Calculated properties

Measurements on Sc2MnRh5B2 (P4/mbm) find a volume of 13.43 Å³/atom (diffraction). According to r2SCAN meta-GGA, Sc2MnRh5B2 (#127) has an average volume per atom of 13 A^3/atom.

When ZrAl3 (I4/mmm) is measured, the volume is 17.28 Å³/atom (diffraction). According to r2SCAN meta-GGA, cubic ZrAl3 has an average volume per atom of 17 A^3/atom.

At the r2SCAN+rVV10 level, CdBr (#164) shows an average volume per atom of 30 A^3/atom.

According to r2SCAN meta-GGA, EuF3 (P63/m) (remark: the magnetic order is undecided) has a maximum local magnetic moment of 5.90 μB, a μ_0M of 1.22 T and an energy of the lowest non-ferromagnetic order relative to the ferromagnetic state of 0.0 meV per magnetic atom.

At the r2SCAN+U level, Sr2CoMnO6 (Fm-3m) shows a ΔH_f of -2.2 eV atom⁻¹.

According to r2SCAN meta-GGA, AcPtSi (#109) has a ΔH_f of -1.2 eV atom⁻¹.

At the r2SCAN meta-GGA level, Zr3Nb2Ga4 (#193) shows an average volume per atom of 18 A^3/atom.

According to r2SCAN meta-GGA, Ba2ScInO5 (Pmc21) has a net magnetic moment μ of 0.0 μB/atom.

At the r2SCAN meta-GGA level, La2ON (#123) shows an average volume per atom of 18 A^3/atom.

According to our DFT code (PBEsol), Si: silicon with 3 H added and 1 Si removed, in charge state +1, structure d4749e has a ΔE vs. initial structure of -2.23 eV.

At the DFT (PBE) level, YTiSi (P4/nmm) shows a maximum local magnetic moment of 0.26 μB, a μ_0M of 0.03 T, a Fermi-level spin polarization magnitude of 20 % and an energy of the lowest non-ferromagnetic order relative to the ferromagnetic state of 4 meV per magnetic atom.

At the DFT code (PBEsol) level, SiO2: α-quartz with 2 C and 1 N added, and 2 O removed, in charge state +1, structure a2662a shows a ΔE vs. initial structure of -6.15 eV.

According to r2SCAN+rVV10, Cs2BeO2 (#14) has a ΔH_f of -2.0 eV atom⁻¹.

At the DFT code (PBE-D4) level, SiO2 zeolite TON with 4 bridging CF2 groups shows a bulk modulus K of 27.3 GPa, an index of refraction (n) of 1.492 and a static dielectric constant ε_s of 3.79.

At the r2SCAN, of the electrons alone, at long wavelengths level, NaLuO2 (#15) shows an index of refraction (n) of 1.875 and a Δn of 0.100.

According to our DFT code (PBEsol), GaAs: GaAs with 1 As, 1 Zn and 1 H added, and 2 Ga removed, in charge state −2, structure 379ac4 has a ΔE vs. initial structure of -0.60 eV.

According to r2SCAN meta-GGA, Y2Co2I (0001) (#187) has an E_surf of 0.4 J/m^2.

According to HSE06 hybrid DFT, Si2O3Cl2 (#150) has a calculated direct band gap of 7.38 eV.

At the DFT (PBE) level, CaTaB4 (#191) shows a net magnetic moment μ of 0.0 μB/atom.

According to r2SCAN meta-GGA, Ni2Pu3B2N3 (I4/mmm) has a density ρ of 12.22 g cm⁻³, an E_hull (compound itself excluded from the hull) of -4 meV/atom, an E_coh of 5.72 eV atom⁻¹ and a density of states at the Fermi level of 0.46 per eV per atom.

According to r2SCAN meta-GGA, Ca2Ru2Al (#64) has a ΔH_f of -0.2 eV atom⁻¹.

At the r2SCAN meta-GGA level, In2O2(CO3) (#8) shows a hydrogenic donor ionization energy E_D of 41.05 meV, an orbit radius of a donor electron in the hydrogenic model of 14.9 Å and a static dielectric constant for point-charge screening of 11.8.

At the r2SCAN+U level, LiLa2MnO6 (#14) shows a maximum local magnetic moment of 2.52 μB, a μ_0M of 0.20 T, a Fermi-level spin polarization magnitude of 100 % and an energy of the lowest non-ferromagnetic order relative to the ferromagnetic state of 26 meV per magnetic atom.

According to our DFT code (PBEsol), HfO2: the (−111) surface of monoclinic HfO2 with 2 F, 2 N, 1 O and 1 H added, structure cf2b8e has a ΔE vs. initial structure of -0.75 eV.

At the rev-vdW-DF2 level, ordered BSe0.5S0.5 (#10) shows an average volume per atom of 15 A^3/atom.

According to r2SCAN meta-GGA, ZrNbGe (110) (#62) has an E_surf of 2.2 J/m^2.

At the r2SCAN meta-GGA level, CsLuO2 (001) (#11) shows a depth of the valence band maximum below the vacuum level in semilocal DFT of 1.50 eV and an electron affinity (semilocal DFT) of -0.36 eV.

At the DFT (PBEsol) level, the Ge(111) surface with 2/3 ML H and 1/3 ML SH shows a grafting energy E_graft of -0.117 eV per site.

According to VASP (PBEsol, Makov-Payne), complex of germanium and an adjacent fourfold-coordinated vacancy in ZrO2 with Δμ(O) set to −3 eV has a thermal trap depth (1st electron) of 1.14 eV and an optical trap depth E_opt for the first electron of 2.92 eV.

According to r2SCAN meta-GGA, CsInSiF6 (#216) has a ΔH_f of -3.1 eV atom⁻¹.

At the r2SCAN meta-GGA level, TlAs2O6 (#162) shows a ΔH_f of -1.2 eV atom⁻¹.

At the RPBE level, TiP2 (210) (#62) shows a ΔE_H (RPBE) of 0.06 eV, an E_ads of OH (RPBE) of -0.86 eV and an E_ads(H) − E_ads(OH) (RPBE) of 0.92 eV.